First-principles data

Calculations on Al₂SeS₂ (P3m1) with r2SCAN+rVV10 yield a density of 3.16 g/cm³, an energy above competing phases of 27 meV/atom and a cohesive energy of 4.41 eV/atom.
With G₀W₀@r2SCAN (with r2SCAN's spin-orbit coupling added), we obtain for MgZnTe₂ (I-42d) a computed least direct gap by G0W0 with spin-orbit coupling of 2.99 eV and a computed excess of the least direct gap over the band gap by G0W0 with spin-orbit coupling of 0.00 eV.
With r2SCAN, we obtain for TiSn₇O₁₆ (Immm) an energy of formation of -2.04 eV/atom.
Experiment gives MgV2O6 (C2/m) a volume of 11.28 Å³/atom (diffraction). With r2SCAN, we obtain for brannerite-type MgV2O6 (C2/m) a volume of 11.2 Å³/atom.
With r2SCAN, we obtain for Pr23Os7Cd4 (P63mc) a volume of 29.3 Å³/atom.
Calculations on tungsten(III) chloride (WCl₃) (P-62m) with HSE06+D3 yield a computed least direct gap of 2.57 eV and a density of 5.09 g/cm³.
Calculations on the (111) facet of Zr₂N (P4₂/mnm) with PBEsol yield a surface energy of 2.16 J/m2.
With HSE06, we obtain for ZnIn₂Ga₂As₄Te (Cm) a computed band gap of 0.93 eV.
Calculations on Mg₃CdSb₄ (P2₁) with HSE06 yield a computed least direct gap of 1.38 eV.
Calculations on the (111) facet of Na₂NiF₄ (Pbam) with r2SCAN yield an ionization energy of 5.40 eV.
Calculations on RuOsP₈ (P-31c) with r2SCAN yield a volume of 15.0 Å³/atom.
With r2SCAN+rVV10, we obtain for orthorhombic zinc tin nitride (Pna2₁) (temperature: 300) a lattice thermal conductivity along c at 300 K by the Boltzmann equation in r2SCAN of 49.43 W/(m K).